Computed values

Compound	Symmetry	Functional	Result	measured
CsGe	C2/c	r²SCAN	ΔE_f -0.3 eV/atom	-
Ca2LuO5Tl	C2/m	r²SCAN	mass density 7.22 g/cm^3; E_hull (compound itself excluded from the hull) 30 meV per atom; atomization energy per atom 5.46 eV/atom	-
NNb2O2	P-3m1	r2SCAN+rVV10	ΔE_f -2.0 eV/atom	-
VO	P3m1	r2SCAN+U	mean atomic volume 10 Å³ per atom	VO (Fm-3m): volume 8.57 Å³/atom (diffraction)